BaCu₂O₂ [I4₁/amd] was studied in r2SCANh, where its theoretical minimum direct band gap equals 2.34 eV, its ρ_calc equals 5.99 g/cc and its energy relative to competing phases equals -20 meV/atom. Within HSE06+D3, AgHg₂AlSe₄ [I4̄2m] is found to have a theoretical minimum direct band gap of 1.06 eV, a theoretical SOC-corrected band gap of 0.98 eV, a ρ_calc of 6.84 g/cc and an energy relative to competing phases of 6 meV/atom. Within DFT-HSE06, BiAl₂S₄ [P4/nnc] is found to have a theoretical minimum direct band gap of 3.46 eV and a theoretical SOC-corrected band gap of 2.38 eV. Within DFT-HSE06, CeSn3O8 [Immm] is found to have a theoretical minimum direct band gap of 3.34 eV, a theoretical SOC-corrected band gap of 3.34 eV, a ρ_calc of 6.69 g/cc and an energy relative to competing phases of 101 meV/atom. BaCaGa₄O₈ [Imm2] was studied in DFT-HSE06, where its theoretical minimum direct band gap equals 4.96 eV. Within DFT-HSE06, tetragonal double perovskite Sr₂GaSbO₆ is found to have a theoretical minimum direct band gap of 3.32 eV, a theoretical SOC-corrected band gap of 3.31 eV, a ρ_calc of 6.32 g/cc and an energy relative to competing phases of 13 meV/atom. Experimentally, it has a band gap of 3.83 eV (B-site ordered tetragonal double perovskite, powder, 300 K, diffuse reflectance) and a density of 6.22 g/cm³ (tetragonal). Within DFT-HSE06, Ag₂Ga₂Te₃S [C2] is found to have a theoretical minimum direct band gap of 1.44 eV. Within DFT-HSE06, LiSr₂O₂Cl [R3̄m] is found to have a theoretical minimum direct band gap of 4.93 eV and a theoretical SOC-corrected band gap of 4.46 eV. Sn₂As₂Se₅ [P3̄m1] was studied in HSE06+D3, where its theoretical minimum direct band gap equals 0.43 eV, its theoretical SOC-corrected band gap equals 0.21 eV, its ρ_calc equals 6.21 g/cc and its energy relative to competing phases equals 91 meV/atom. K2NiF4-type Ba₂ZrO₄ was studied in DFT-HSE06, where its theoretical minimum direct band gap equals 4.79 eV. Bi₃NbO₇ [C222₁] was studied in DFT-HSE06, where its theoretical minimum direct band gap equals 3.14 eV. Within DFT-HSE06, ZnAlAsS [Pmn2₁] is found to have a theoretical minimum direct band gap of 2.52 eV, a theoretical SOC-corrected band gap of 2.48 eV, a ρ_calc of 3.86 g/cc and an energy relative to competing phases of 2 meV/atom. Al₂SnO₄ [Ama2] was studied in DFT-HSE06, where its theoretical minimum direct band gap equals 4.73 eV. Within DFT-HSE06, ThTi2O6 [C2/m] is found to have a theoretical minimum direct band gap of 4.99 eV, a theoretical SOC-corrected band gap of 4.65 eV, a ρ_calc of 6.11 g/cc and an energy relative to competing phases of -2 meV/atom. In experiments on it, the density is 6.08 g/cm³ (β, brannerite, single crystal, from lattice constants, X-ray). Mg₆Ge₂Si [Immm] was studied in DFT-HSE06, where its theoretical minimum direct band gap equals 0.79 eV, its ρ_calc equals 2.74 g/cc and its energy relative to competing phases equals -1 meV/atom. thenardite (disodium sulfate) [Fddd] was studied in DFT-HSE06, where its theoretical minimum direct band gap equals 7.14 eV. Cu₃In₂GaSe₆ [C2] was studied in DFT-HSE06, where its theoretical minimum direct band gap equals 1.00 eV, its ρ_calc equals 5.57 g/cc and its energy relative to competing phases equals 3 meV/atom. Within DFT-HSE06, PtICl [P-1] is found to have a theoretical minimum direct band gap of 2.38 eV. Rb₂MnH₆ [Fm3̄m] was studied in DFT-HSE06, where its theoretical minimum direct band gap equals 4.51 eV. Within DFT-HSE06, Y₃Au₃Sb₄ [I4̄3d] is found to have a theoretical minimum direct band gap of 1.13 eV and a theoretical SOC-corrected band gap of 0.89 eV. SrV2O5 [Pmmn] was studied in DFT-HSE06, where its theoretical minimum direct band gap equals 3.29 eV. Within DFT-r2SCAN, SrGeTeO6 [P312] is found to have a theoretical minimum direct band gap of 4.22 eV. Within HSEsol, cadmium polonide [F4̄3m] is found to have a theoretical minimum direct band gap of 0.11 eV, a theoretical SOC-corrected band gap of 0.00 eV, a ρ_calc of 7.21 g/cc and an energy relative to competing phases of -216 meV/atom. As measured, it has a density of 7.2 g/cm³ (sphalerite). Within DFT-HSE06, SrAl₂SiO₃N₂ [P2₁2₁2₁] is found to have a theoretical minimum direct band gap of 5.26 eV, a theoretical SOC-corrected band gap of 5.26 eV, a ρ_calc of 3.62 g/cc and an energy relative to competing phases of 6 meV/atom. As measured, SrAl2SiO3N2 (P212121) has a density of 3.701 g/cm³ (orthorhombic, calculated from lattice parameters).